Formula; Symmetry; Theory; Mean atomic volume [Å^3/atom]; experimental value
Th₂Ir₂Pb; Cmmm, #65; DFT (PBEsol); 24.0; -
Na₂BaZnV₂O₈; P3̄m1, #164; r2SCAN meta-GGA; 13.5; -
Mn₂B; I4/mcm, #140; DFT (PBE); 8.8; volume = 9.29 Å³/atom (diffraction)
PaHg₃; Fm3̄m, #225; r2SCAN meta-GGA; 23.8; -
ZnIn₂S₄; P2₁/m, #11; r²SCAN+rVV10; 22.9; ZnIn2S4 (R3m): volume = 22.90 Å³/atom (diffraction)
CuAcO₂; Pnma, #62; r²SCAN+rVV10; 17.9; -
Mg₂BeCl₆; P3̄1m, #162; r²SCAN+rVV10; 20.6; -
Ce₂AsN₂; I4/mmm, #139; r2SCAN meta-GGA; 19.5; -
Ba₂SrPt; P3m1, #156; r2SCAN meta-GGA; 48.1; -
taaffeite (Mg₃BeAl₈O₁₆); -; r2SCAN meta-GGA; 9.1; volume = 9.17 Å³/atom (diffraction)
L12 NbRh₃; -; r²SCAN+rVV10; 14.3; volume = 14.34 Å³/atom (diffraction)
Na2Ba2UO2S4; P-1; r2SCAN meta-GGA; 23.4; volume = 22.92 Å³/atom (100 K, diffraction)
NbO₂Br; Cmcm, #63; r²SCAN+rVV10; 17.1; -
BaBe₂S₃; Cmcm, #63; r²SCAN+rVV10; 19.8; -
U2N2ICl; P4mm; r²SCAN+rVV10; 20.8; -
Ni3CdN; Pm-3m; r²SCAN+rVV10; 11.0; volume = 11.40 Å³/atom (diffraction)